DFT results

[PBE] YOs3AlSi (space group No. 194): density of states N(E) averaged over approximately EF ± 0.4 eV = 0.946 states/eV per atom
[r2SCAN] SnGeSi2O8 (space group P1): cell volume per atom = 16.7 A^3/atom
[PBEsol] TiVCd (space group No. 107): formation enthalpy = 0.10 eV/atom
[PBE+D3(BJ)] 1T-PdTe2: elastic modulus C13 = 53.52 GPa, elastic modulus C33 = 89.86 GPa, elastic modulus C44 = 38.02 GPa, orientationally averaged unscreened plasma frequency = 5.980 eV, bare in-plane plasma frequency ωp,ab = 6.143 eV, c-axis Drude plasma frequency = 5.640 eV [experimental value: plasma energy = 4.5 eV (roughly, in the basal plane, at a low temperature, from the optical conductivity's spectral weight, on a single crystal)]
[SevenNet-0 (machine-learned potential)] Li2CuO2 (space group C2/m): ΔE relative to the Immm configuration = 114.5 meV atom⁻¹
[EAM (force field)] L10 FePt (space group P4/mmm): cell volume per atom = 12.8 A^3/atom [experimental value: volume = 13.70 Å³/atom (diffraction)]
[LAK] Co3Ir (space group Pmm2): density of states N(E) averaged over approximately EF ± 0.2 eV = 0.670 states/eV per atom, degree of spin polarisation around EF = -51.36 %, largest local spin magnetic moment μ_spin = 2.019 Bohr magnetons
[PET-OMAD-S (machine-learned potential)] MoAg (space group Pmma): wavenumber of the lowest-lying optical phonon at the Brillouin zone centre (negative if imaginary) = -57.15 1/cm
[GFN1-xTB (tight binding)] rutile TiO2, +1.5% shear strain between [100] and [001]: E(ε) − E(0) = 0.668 meV atom⁻¹, τ_shear = 1.531 GPa
[PBE] sphalerite (ZnS), +2% uniaxial strain along [111], other dimensions held: calculated Eg^dir = 2.094 eV [experimental value: unstrained ZnS (sphalerite, F-43m): band gap = 3.54 eV (298 K)]
[rVV10] CuF2 (space group Pbca), -1% uniaxial strain along [100]: magnetization M = 0.00 μ_B/atom
[PBEsol] Fe2Pt2Pd3 (space group No. 139) (remark: doubtful: it includes the strain energy of another functional's geometry): formation enthalpy = -0.05 eV/atom
[LDA] cubic InP (space group No. 216), -1.5% uniaxial strain along [110]: wavenumber of the lowest-lying optical phonon at the Brillouin zone centre (negative if imaginary) = 305.1 1/cm
[PET-OMat-S (machine-learned potential)] sulvanite Cu3VS4 (space group P-43m): cell volume per atom = 19.8 A^3/atom [experimental value: volume = 19.59 Å³/atom (diffraction)]
[rev-vdW-DF2] SnGeO2 (space group No. 129), +3% uniaxial strain along [110]: cell volume per atom = 16.4 A^3/atom
[rSCAN] 1T-HfS2 (space group P-3m1), +2.4% biaxial strain in the (0001) plane, other dimensions held: calculated E_gap = 1.11 eV [experimental value: unstrained HfS2 (1T layered, P-3m1): band gap = 2.0 eV]
[PBEsol+D3(BJ)] Rb2LiBiCl6 (space group P4/mmm): harmonic average of the effective mass of holes over crystal directions = 1.921 m₀
[PBEsol] LiAg7 (space group No. 225), on the lattice of LiPd7: bulk elastic modulus = 211 GPa
[rigid-ion Morse (force field)] Zr2GeSiO8 (space group I-4), -3.6% uniaxial strain along [001], other dimensions held: E(ε) − E(0) = 19.02 meV atom⁻¹, stress along the uniaxial loading direction (positive for tension) = -17.67 GPa
[AM05] InGaAlSb3 (space group No. 156) (remark: without LO-TO splitting): maximum zone-center phonon frequency (no LO-TO splitting) = 317 1/cm
[GFN1-xTB (tight binding)] W2S3Se, free-standing 2D crystal, +1% biaxial strain in its plane: E(ε) − E(0) = 2.479 meV atom⁻¹, mean in-plane 2D stress (positive = tensile) = 1.296 N/m
[r2SCAN] cubic HfO2 (space group Fm-3m): harmonic average of the effective mass of holes over crystal directions = 0.711 m₀
[PBE] SrSnTi2O6 (space group No. 225) (remark: without LO-TO splitting): maximum zone-center phonon frequency (no LO-TO splitting) = 797 1/cm
[r2SCAN] Sr2ScReO6 (space group Fm-3m), +0.75% biaxial strain in the (001) plane (remark: doubtful): magnetization M = 0.20 μ_B/atom